* CaMg2 (space group P63/mmc): SCAN mean atomic volume 28.0 Å^3/atom [lab value: volume 28.74 Å³/atom (293 K, diffraction)]
* Fe2P-type Pt2Ge (space group P-62m, #189): r2SCAN meta-GGA E_coh 5.42 eV per atom
* CsDyZnTe3 (space group Cmcm, #63), lattice parameters and atomic positions from r2SCAN+rVV10: PBE0 (remark: 4f levels left out) calculated band gap 2.71 eV [lab value: band gap 2.12 eV (approximate value)]
* RbSn2Br5 (space group I4/mcm, #140): RPBE calculated band gap 2.62 eV [lab value: optical gap 3.08 eV (powder, 295 K, diffuse reflectance)]
* K2O2 (space group Cmce, #64): DFT (PBE) heat of formation -1.05 eV per atom [lab value: formation enthalpy -494.1 kJ/mol (298.15 K)]
* bunsenite (NiO): revPBE compression modulus 179 GPa [lab value: bulk modulus 192 GPa (low-pressure distorted rock salt, powder, 295 K, synchrotron XRD in diamond anvil cell)]
* SrBi2O6 (space group P-31m, #162): vdW-DF2 heat of formation -1.53 eV per atom
* tetragonal TlInSe2 (space group I4/mcm): r2SCAN+rVV10 calculated band gap 0.92 eV [lab value: band gap 1.2 eV (indirect)]
* orthorhombic perovskite AgNbO3 (space group Pbcm, #57): B3LYP heat of formation -2.10 eV per atom
* YbVO4 (space group I41/amd, #141): r2SCANh calculated smallest direct gap 3.17 eV [lab value: band gap 3.79 eV (optical absorption)]
* Cr3B4 (space group Immm): optB88-vdW net spin moment 0.00 Bohr magnetons per atom
* CdCl2-type FeCl2: PBE+U heat of formation -1.26 eV per atom [lab value: formation enthalpy -341 kJ/mol (hexagonal, 298 K)]